Task: estimate the evGW@r²SCAN result for H2TeNF5 [P21].
Answer: theoretical direct gap E_g,dir 8.306 eV

Task: estimate the hybrid DFT (HSE06) result for Na2Li2SrP2 [R-3m].
Answer: theoretical direct gap E_g,dir 1.936 eV

Task: estimate the SevenNet-l3i5 (machine-learned potential) result for NiCo7Ge4 [C2/m].
Answer: E_f -0.2 eV per atom

Q: What does HISS give for Tb3TlRb2S6 [C2/m] (1 GPa) (remark: doubtful: the k-points may have missed a band edge, or a crossing of bands)?
A: The theoretical energy band gap is 3.2 eV.

Q: What does DFT (r2SCAN) give for NaH6PO6 [P212121]?
A: The a is 6.558 Å, the cell parameter along the b axis is 7.185 Å, the lattice parameter c is 11.25 Å, the density is 1.955 g/cm^3, the mean distance to the closest neighbouring atom is 1.197 Å and the minimum distance from Na to its nearest neighbors is 2.312 Å.
Experiment gives it a = 6.606, b = 7.275, c = 11.384 Å (diffraction, on the paper's own axes) and a density of 1.91 g/cm³ (given as specific gravity).

Q: What does r²SCAN+D3(BJ) give for C8O4S2 [Pca21]?
A: The mean atomic volume is 14 Å³/atom.
In experiments on it, the volume is 14.67 Å³/atom (diffraction).

Q: What does DFT (PBEsol) give for Ge2N2O [Imm2] (+2% isotropic strain within the (100) plane)?
A: The m_e* is 0.33 mₑ.

Q: What does DFT (r2SCAN) give for Ti2AgLi3Cs4Te8 [C2] (-1% isotropic strain within the (001) plane)?
A: The maximum distance from Te to its first-shell neighbors is 2.806 Å and the (001) out-of-plane strain is 0.924 %.

Q: What does DFT (PBEsol) give for BaRuO4 [I41/amd] (remark: doubtful)?
A: The m_e* is 2.53 mₑ.

Task: estimate the DFT (r2SCAN) result for Y2C3N6 [C2/m].
Answer: mean atomic volume 13 Å³/atom

Task: estimate the rev-vdW-DF2 result for Sc2Pb3Ge [Pm] (remark: doubtful: it includes the strain energy of another functional's geometry).
Answer: E_f -0.3 eV per atom

Task: estimate the DFT (PBEsol) result for W [Pm-3n] (+1% [111] uniaxial strain).
Answer: mean atomic volume 16 Å³/atom
In the lab, unstrained W (Pm-3n) shows a volume of 16.42 Å³/atom (diffraction).